Simulation summary

At the HSE12s level, Pd₂NiSc₉ in Immm, No. 71 shows an atomic volume of 21.2 Å3/atom.
At the PET-OMat-S+D3(BJ) (machine-learned potential) level, TlCs₃Cl₄ in I4/mmm, No. 139 shows an atomic volume of 40.0 Å3/atom.
According to MACE-MPA-0 (machine-learned potential), double antiperovskite Na₆OSI₂ has an atomic volume of 24.9 Å3/atom.
According to PBEsol, BiTl₂YSe₂S₂ in P2/m, No. 10 has an atomic volume of 27.1 Å3/atom.
At the PBEsol level, HgCdSTe in Pm, No. 6 shows an atomic volume of 29.5 Å3/atom.
According to r²SCAN, niobium(V) oxide in Pmmn, No. 59 has an atomic volume of 14.0 Å3/atom. When Nb2O5 (C2/c) is measured, the volume is 11.91 Å³/atom (diffraction).
According to PBEsol, Au₂CaSr in Fm-3m, No. 225 has an atomic volume of 24.7 Å3/atom.
According to PET-OMat-S (machine-learned potential), SnAuSb₂ in Cmmm, No. 65 (P = 1 GPa) has an atomic volume of 26.2 Å3/atom.
According to SevenNet-l3i5 (machine-learned potential), TaHf₃CN₃ in Pm-3m, No. 221 has an atomic volume of 11.6 Å3/atom.
According to PET-OMat-S (machine-learned potential), RbGeAs in P3m1, No. 156 has an atomic volume of 30.3 Å3/atom.
According to LDA, ZrYB₄ in P6/mmm, No. 191 has an atomic volume of 10.7 Å3/atom.
According to r²SCAN, AgCu2AsO4 in I-42m has an atomic volume of 12.5 Å3/atom.
According to PET-OMat-S (machine-learned potential), InNa₃P₂ in Ibam, No. 72 (biaxial ε∥ = -1%, (001) plane) has an atomic volume of 25.3 Å3/atom. Experiment gives unstrained InNa3P2 (P21/c) a volume of 22.15 Å³/atom (diffraction).
According to vdW-DF3-opt1, Mo2N in R-3m (at 8 GPa) has an atomic volume of 11.6 Å3/atom. Experimentally, Mo2N (I41/amd) at ambient pressure has a volume of 11.76 Å³/atom (diffraction).
At the SCAN+rVV10 level, SnSTe in P63mc shows an atomic volume of 27.1 Å3/atom.
At the rMS-RPBEl level, VTiZrO in Immm, No. 71 shows an atomic volume of 14.2 Å3/atom.
According to WC, ilmenite-type zinc metastannate in R-3, No. 148 (+3.6% uniaxial deformation along [0001]) has an atomic volume of 11.8 Å3/atom.
At the HSE06 level, AlB2-type chromium diboride shows an atomic volume of 7.9 Å3/atom. As measured, it has a volume of 7.82 Å³/atom (diffraction).
At the PET-OMAD-S (machine-learned potential) level, AgRuMo in I4mm, No. 107 shows an atomic volume of 15.4 Å3/atom.
At the r²SCAN level, Ir₂ZrAs₂ in I4/mmm, No. 139 shows an atomic volume of 17.3 Å3/atom.
At the HSE06 level, Cs2KOBr in P4/mmm shows an atomic volume of 35.9 Å3/atom.
According to HISS+SOC, SnZn₄Sb in P4/mmm, No. 123 has an atomic volume of 21.8 Å3/atom.
At the PET-OMat-S (machine-learned potential) level, Zn₄S₂SeTe in C2/m, No. 12 shows an atomic volume of 19.4 Å3/atom.
At the r²SCAN level, TiSi₄C₅ in I-4, No. 82 shows an atomic volume of 10.9 Å3/atom.
At the r2SCAN+D3(BJ) level, Hf₃TeSe₂H₃I₃ in Cm, No. 8 shows an atomic volume of 21.4 Å3/atom.
At the HSE12 level, Sn₂SrGe₂ in P-3m1, No. 164 shows an atomic volume of 28.0 Å3/atom.
At the AM05 level, NiMgO₂ in Pmmm, No. 47 (-3% uniaxial deformation along [001]) shows an atomic volume of 8.8 Å3/atom.
At the HSE06 level, SnPbTe₂ in R3m, No. 160 shows an atomic volume of 35.0 Å3/atom.
At the LDA level, Al₃Ga₂InN₆ in P3m1, No. 156 shows an atomic volume of 11.3 Å3/atom.
According to HSE06, AlZnSiN₃ in P2₁, No. 4 has an atomic volume of 10.3 Å3/atom.
At the MS0 level, rhombohedral perovskite potassium niobium oxide shows an atomic volume of 13.2 Å3/atom. Measurements on KNbO3 (P4mm) find a volume of 12.98 Å³/atom (diffraction).
At the PET-OMat-S (machine-learned potential) level, Ga3AsBi2 in I-4m2 shows an atomic volume of 30.3 Å3/atom.